AlB2-type ZrB2; DFT-PBE; bulk modulus 239 GPa; vs experiment: bulk modulus 240.1 GPa (single crystal, 300 K, rectangular parallelepiped resonance)
Pd6CuZn2Tl [P4/nmm]; DFT (r2SCAN); bulk modulus 156 GPa